Q: What does DFT-r2SCAN give for cotunnite HfO$_{2}$ (space group Pnma, no. 62)?
A: The V/N is 10 A^3/atom.
As measured, HfO2 (P21/c) has a volume of 11.53 Å³/atom (diffraction).

Q: What does r2SCAN + SOC give for holes in Sr$_{2}$CuInO$_{3}$S (space group P4/nmm, no. 129) (remark: The undoped crystal's own electrons and holes change the coefficient by 10 μV/K or more up to 10¹⁸ per cm³ at 900 K, and the second set's often at heavier doping and lower temperature too. Those values hang on the gap, and on giving electrons and holes the same relaxation time. r2SCAN usually makes a gap too narrow. HSE06 gives these bands a gap of 2.00 eV)?
A: The thermopower at 600 K for a doping level of 1e+18 cm⁻³ is 673 μV/K, the thermopower at 600 K for a doping level of 1e+19 cm⁻³ is 474 μV/K, the thermopower at 600 K for a doping level of 1e+20 cm⁻³ is 277 μV/K and the thermopower at 600 K for a doping level of 1e+21 cm⁻³ is 87 μV/K.

Q: What does DFT-r2SCAN give for the gadolinium tungsten oxide Gd$_{2}$W$_{2}$O$_{9}$ (space group P-1, no. 2) (evaluated at temperature T = 300 K)?
A: The κ$_{ph}$ ∥ a is 2.6 W m⁻¹ K⁻¹, the κ$_{L}$ along b is 2.4 W m⁻¹ K⁻¹ and the lattice thermal conductivity along [001] is 2.1 W m⁻¹ K⁻¹.

Q: What does DFT-r2SCAN give for ordered In$_{0.5}$Al$_{0.5}$N (space group Pna2$_{1}$, no. 33)?
A: The dE_g/dT at room temperature is -0.39 meV/K, the zero-point renormalization of the band gap is -243 meV, the E$_{g}$(300 K) − E$_{g}$(static lattice) is -304 meV, the temperature-induced bandgap shift from 0 K to 300 K is -61 meV and the average high-frequency dielectric constant ε$_{∞}$ is 5.50.

Task: estimate the r2SCAN+rVV10 result for Bi$_{4}$GeTe$_{6}$S (space group P-3m1, no. 164).
Answer: NN Ge–Te separation 2.99 angstrom, NN Bi–S separation 3.02 angstrom and NN Bi–Te separation 3.04 angstrom

Task: estimate the r2SCAN + SOC result for electrons in Ag2Al2Se3S (space group C2).
Answer: thermopower at 900 K for a doping level of 1e+18 cm⁻³ -426 μV/K, thermopower at 900 K for a doping level of 1e+19 cm⁻³ -235 μV/K and thermopower at 900 K for a doping level of 1e+20 cm⁻³ -86 μV/K

Task: estimate the r2SCAN+rVV10 result for BaLaCuSe3 (space group Pnma) (at 300 K).
Answer: κ$_{ph}$ ∥ a 1.2 W m⁻¹ K⁻¹, κ$_{L}$ along b 2.2 W m⁻¹ K⁻¹ and lattice thermal conductivity along [001] 1.0 W m⁻¹ K⁻¹

Task: estimate the r2SCAN+U+rVV10 and HSE06 result for the rubidium cobalt chloride RbCoCl$_{3}$ (space group P6$_{3}$/mmc, no. 194).
Answer: static k value 8